Computed values

crystal & space group & case & functional & remark & result & observed \\
\hline
PdCoMn$_4$Mo$_6$ & I4/mmm & - & r²SCAN & - & mass density 9.851 g/cm³; mean nearest-neighbour (NN) spacing 2.570 angstrom; cell parameter a 4.000 angstrom; lattice constant c 20.25 angstrom; Mo-site bond distance averaged over the first neighbor shell 2.702 angstrom & - \\
CsSrBiBr6 & P312 & -1.6% biaxial strain in the (11-20) plane & HSE06 & - & computed energy band gap 4.46 eV & - \\
BrCs$_{2}$IK$_{2}$O & No. 107 & - & r2SCAN+D3(BJ)-ATM & - & formation energy per atom -1.73 eV atom⁻¹ & - \\
MoW$_3$S$_3$Se$_5$ & P3m1 & at a pressure of 1.5 GPa & GFN1-xTB (tight binding) & - & computed minimum direct energy gap 1.127 eV & - \\
Ta$_3$NaCs$_2$O$_9$ & P$\bar{3}$m1 & - & HISS+SOC & - & atomic volume 13.1 Å3/atom & - \\
beta-Ga2Se3 & Cc & - & r²SCAN & - & low-frequency dielectric constant 10.5 & - \\
NiRuMo$_6$ & Pm$\bar{3}$ & - & rev-vdW-DF2 & - & average DOS within approximately ±0.2 eV of the Fermi level 1.260 states/eV per atom & - \\
BaZn5 & P6/mmm & - & r²SCAN & - & basal-plane ρ$_e$-ph at room temperature 17.72 μΩ-cm; ρ$_c$ (phonon-limited, 300 K) 232.8 μΩ-cm; total EPC strength λ 0.883; electronic mean free path at room temperature 5.896 nm & - \\
WZ aluminum arsenide & - & - & GGA-PBEsol & - & lowest optical phonon frequency at Γ (imaginary shown as negative) 66.85 cm⁻¹; lattice thermal conductivity at room temperature, averaged over x, y and z 59.55 W/(m K); κ$_L$ (⊥ c, 300 K) 59.58 W/(m K); c-axis lattice thermal conductivity at room temperature 59.49 W/(m K); direction-averaged lattice contribution to the thermal conductivity at room temperature with every element isotopically pure 59.55 W/(m K) & AlAs (F-43m): thermal conductivity = 91 W/(m K) (300 K, handbook value); AlAs (sphalerite, F-43m): thermal conductivity = 84 W/(m K) (300 K); AlAs (zincblende, F-43m): thermal conductivity = 0.8 W/(cm K), or 80 W/(m K) \\
GaN & R3m & -0.8% biaxial strain in the (0001) plane & r²SCAN & - & computed energy band gap 2.29 eV & unstrained GaN (hexagonal, P63mc): band gap = 3.36 eV (300 K) \\
Ca$_2$SeTe & P$\bar{6}$m2 & - & r²SCAN & - & computed minimum direct energy gap 2.925 eV & - \\
Mn$_2$Ni$_3$Co & P2/m & - & optB88-vdW & not the ground state & average DOS within approximately ±0.2 eV of the Fermi level 1.300 states/eV per atom; degree of spin polarisation around E$_F$ 19.16 %; largest on-site spin moment 2.304 μ_B & - \\
CuAuPd$_2$ & P4/mmm & - & MACE-MPA-0 (machine-learned potential) & - & atomic volume 15.3 Å3/atom & - \\
Au6MgAl & Fm-3m & - & r²SCAN & - & mass density 15.04 g/cm³; mean nearest-neighbour (NN) spacing 2.887 angstrom; cell parameter a 8.165 angstrom; average distance from the Au site to its 12 nearest neighbors 2.887 angstrom & - \\
Bi2O2Se & I4/mmm & +4.5% shear strain between [001] and [110] & HSE06 & - & mean nearest-neighbour (NN) spacing 2.451 angstrom; shortest Se nearest-neighbour distance 3.140 angstrom; d$_{max}$ from Se to its first coordination shell 3.876 angstrom & - \\
Fe$_2$Pb$_2$OS$_2$F$_2$ & I4/mmm & - & r²SCAN & - & magnetic moment 0.89 μ_B/atom & - \\